Calculations on ordered MgSn0.5Si0.5N2 (I-4, tetragonal) with PBE yield a heat of formation of -0.69 eV per atom.
Calculations on YScIn2N4 (Pm) (+1.5% biaxial strain in the (001) plane) with r2SCAN yield a theoretical Eg (direct) of 1.580 eV.
With PBEsol, we obtain for CdZnSe2 (P3m1) an average volume per atom of 25.2 Å3/atom.
With rev-vdW-DF2, we obtain for a sheet of copper tungsten sulfide (under an in-plane biaxial strain of +1%) an ionization energy of 5.83 eV.
With PBE, we obtain for In3Ga3N4As2 (P3m1) (-1% biaxial strain in the (10-10) plane) an average volume per atom of 17.4 Å3/atom.
With r2SCAN, we obtain for Ti3Rh5 (Pbam) (+1.12% shear strain between [100] and [001]) an average distance from each atom to its closest neighbor of 2.556 Å, a shortest bond length from Rh to its first coordination sphere of 2.518 Å and a d_max from Rh to its first coordination shell of 2.995 Å.
With revPBE+D3(BJ), we obtain for RbNaPb2Cl6 (P4/mmm) (remark: doubtful: it includes the strain energy of another functional's geometry) a heat of formation of -1.43 eV per atom.
Calculations on the magnesium copper oxide MgCu6O7 (C2/m, monoclinic) with MACE-MPA-0 (machine-learned potential) yield a lowest q = 0 optical phonon frequency ν_opt (minus sign if imaginary) of -199.7 cm-1.
With MACE-MPA-0 (machine-learned potential), we obtain for the Ag-Cu-Sn compound Ag2CuSn (Pmn21, orthorhombic) ((100)-plane biaxial strain: -0.8%) a strain energy Es of 0.538 meV/atom and a ⟨σ∥⟩ (tension positive) of -0.617 GPa.
With PBEsol, we obtain for the lutetium gallium aluminum oxide LuGa2AlO6 (R3, rhombohedral) an average volume per atom of 10.2 Å3/atom.
With PW91, we obtain for arsenic (Pm-3m, cubic) an avg. Fermi velocity vF of 16.32 10⁵ m/s.
With PET-OMat-S (machine-learned potential), we obtain for AuGaSi (F-43m) an average volume per atom of 18.9 Å3/atom.
With PBEsol, we obtain for the barium zirconium titanium oxide Ba3ZrTi2O9 (P4/mmm, tetragonal) a heat of formation of -3.30 eV per atom.
Calculations on ordered Sc0.8In0.2N (C2/m, monoclinic) with r2SCAN yield a shortest bond length from In to its first coordination sphere of 2.320 Å and a d_max from In to its first coordination shell of 2.325 Å.
Calculations on caesium sulfide (P63/mmc, hexagonal) (using the Rb2S cell parameters) with PBEsol yield a theoretical VBM–CBM gap of 2.13 eV.
Calculations on 3R-molybdenum disulphide (uniaxial strain ε = +2.4% along [11-20]) with GFN1-xTB (tight binding) (remark: doubtful: it relaxed to a cell whose proportions differ from the given one's by over 8%) yield a theoretical VBM–CBM gap of 0.93 eV.
With PBE, we obtain for ordered Ga0.2Al0.8P (I-4m2, tetragonal) ((001) plane strained biaxially by +1%, remaining dimensions unchanged) a strain energy Es of 2.280 meV/atom and a ⟨σ∥⟩ (tension positive) of 1.778 GPa.
With EAM (force field), we obtain for the W-Ta compound WTa3 (P4/mmm, tetragonal) an average volume per atom of 17.3 Å3/atom.
With PW91, we obtain for ordered Ga0.5Al0.5P (P3m1, trigonal) an average volume per atom of 21.0 Å3/atom.
Calculations on a sheet of GaGe2SbS5 with AM05 (remark: doubtful) yield a CBM effective mass of 0.90 mₑ.
With MEAM (force field), we obtain for the Ti-Ni-Al compound TiNiAl2 (I4/mmm, tetragonal) (+4.5% [001] uniaxial strain, lateral dimensions fixed) (remark: doubtful: it relaxed to a cell whose proportions differ from the given one's by over 8%) a strain energy Es of 13.61 meV/atom and a σ (uniaxial, tension positive) of 6.078 GPa.
Calculations on the lanthanum yttrium oxide La3YO6 (R-3, rhombohedral) ((0001)-plane biaxial strain: -2%) with MACE-MPA-0 (machine-learned potential) yield an average volume per atom of 17.5 Å3/atom.
With PBE, we obtain for the copper bismuth fluoride CuBiF4 (R-3m, rhombohedral) (at 5 GPa) an average volume per atom of 13.8 Å3/atom.
With PBE+SOC, we obtain for gallium antimonide (using the GaBi cell parameters) (remark: without LO-TO splitting) a highest optical phonon frequency at Γ of 177 cm-1. In experiments on unstrained GaSb (zinc blende, F-43m), the highest zone-centre phonon is 225.6 cm⁻¹ (Raman scattering).